r2SCAN meta-GGA run on L21 Co2TiSi finished: unit-cell edge length a = 5.714 Å, ρ = 6.900 g cm⁻³, mean nearest-neighbour (NN) spacing = 2.474 Å [lab value: a = 5.77 Å]
r2SCAN meta-GGA run on V5S4 (space group I4/m) finished: unit-cell edge length a = 8.930 Å, cell length c = 3.168 Å, ρ = 5.034 g cm⁻³, mean nearest-neighbour (NN) spacing = 2.339 Å [lab value: a = 8.988, c = 3.224 Å (diffraction)]
r2SCAN+rVV10 run on Sb2Se2Te (space group R-3m) finished: unit-cell edge length a = 4.119 Å, cell length c = 29.46 Å, ρ = 6.088 g cm⁻³, mean nearest-neighbour (NN) spacing = 2.877 Å [lab value: a = 4.12, c = 29.5 Å (hexagonal, single crystal, approximate, end of single-phase solid solution range)]
r2SCAN meta-GGA run on AlGaTe2 (space group Pnma) finished: unit-cell edge length a = 6.849 Å, b = 4.226 Å, cell length c = 16.81 Å, ρ = 4.805 g cm⁻³, mean nearest-neighbour (NN) spacing = 2.716 Å